First-principles data

With r²SCAN+D3(BJ), we obtain for Sb2S2Se (R-3m) (at 3 GPa) (remark: without LO-TO splitting) a top zone-centre optical mode of 297 cm-1. With DFT-HSE06, we obtain for MoW3O12 (P1) an enthalpy of formation of -2.1 eV/atom. With HSE06+BSE, we obtain for TlLaF4 (P4/mmm) (remark: doubtful) an E_b (lowest direct exciton) of 1.013 eV, an optical gap (lowest bright exciton) of 4.370 eV and a refractive index n at 589 nm with electron-hole interaction of 1.914. With DFT-r2SCAN, we obtain for BaCaIn2AsP (C2/m) a lowest zone-centre optic mode frequency (negative when imaginary) of 46.91 cm-1. With PET-OMat-S (machine-learned potential), we obtain for CdZn4Se2Te3 (R3m) (-1% uniaxial strain parallel to [1-100]) a volume per atom of 28 Å³ per atom. Calculations on Sr2ScNbO6 (C2/m) with DFT-PBEsol yield a Debye temperature (elastic) of 507.7 K. Calculations on LaPtIrGe2 (I-4m2) with WC yield an average DOS within approximately ±0.2 eV of the Fermi level of 0.763 states/eV per atom. Calculations on Ga3Al4Sb7 (I-4m2) with mTASK yield a directionally averaged hole effective mass (harmonic mean) of 0.171 m_e. In experiments on ZrTe2 (P-3m1), the density is 6.38 g/cm³. Calculations on ZrTe2 (C2/m) with DFT-r2SCAN yield a volumetric mass density of 6.000 g/cm^3, a mean NN distance of 2.874 Å, an a-axis length of 21.51 Å, a unit-cell parameter b of 4.041 Å, a c-axis length of 6.619 Å and a ∠(a, c) of the conventional cell of 90.89 degrees. Calculations on Nb3C2 (R3m) with PET-OMAD-S (machine-learned potential) yield a lowest zone-centre optic mode frequency (negative when imaginary) of 102.4 cm-1. Calculations on V3WGa2C2 (P3m1) with DFT-PBEsol yield a lowest zone-centre optic mode frequency (negative when imaginary) of 86.01 cm-1, a phonon-limited in-plane resistivity ρ_ab at 300 K of 14.13 uOhm cm, a c-axis electron-phonon resistivity at 300 K of 72.24 uOhm cm, an e-ph coupling constant of 0.297 and an average distance an electron travels between collisions at 300 K of 6.775 nm. With PET-OMat-S (machine-learned potential), we obtain for NbMoGe2 (Imm2) a volume per atom of 17 Å³ per atom. With DFT-r2SCAN, we obtain for W3TiC4 (P-6m2) a volume per atom of 10 Å³ per atom. Calculations on CdHgZn2S4 (P-42m) with DFT-PBEsol yield a computed minimum direct band gap of 0.896 eV. Calculations on Sc3CuZn3Si2 (P-62m) with PET-MAD-S 1.6 (machine-learned potential) yield a volume per atom of 16 Å³ per atom. Calculations on LuInV2O8 (I-4) with DFT-PBEsol yield an average electronic part of the relative permittivity of 5.661, a n_∞ (orientational average) of 2.379 and a Δn (n_e − n_o) of -0.134. With N12, we obtain for Mg2PAs3 (Cmc21) a volume per atom of 24 Å³ per atom. When BaAu2Sn2 (P4/nmm) is measured, the volume is 25.76 Å³/atom (273 K, diffraction). Calculations on BaAu2Sn2 (I4/mmm) with DFT-PBEsol yield a volume per atom of 26 Å³ per atom. With DFT-r2SCAN, we obtain for RhGaS (Pmn21) (+2% uniaxial strain parallel to [010]) a volume per atom of 16 Å³ per atom. Calculations on In2Al2PAs3 (P3m1) (+1.2% biaxial strain in the (10-10) plane) with PET-MAD-S 1.6 (machine-learned potential) yield a strain energy E_s of 3.037 meV per atom and a mean in-plane normal stress in the tension-positive convention of 1.550 GPa. With DFT-PBEsol, we obtain for Cd2SSe (I41/amd) (-1.5% isotropic strain within the (001) plane) an average DOS within approximately ±0.2 eV of the Fermi level of 0.213 states/eV per atom, a strain energy E_s of 4.457 meV per atom and a mean in-plane normal stress in the tension-positive convention of -2.366 GPa. With OFR2, we obtain for Ba2GaAl7 (P-4m2) (remark: doubtful) an average DOS within approximately ±0.2 eV of the Fermi level of 0.209 states/eV per atom. With r²SCAN+rVV10, we obtain for Pb4CoCuAg2N2 (I4/mmm) an average DOS within approximately ±0.2 eV of the Fermi level of 0.428 states/eV per atom. Calculations on TaNb3C2N2 (P3m1) with BEEF-vdW yield a volume per atom of 11 Å³ per atom.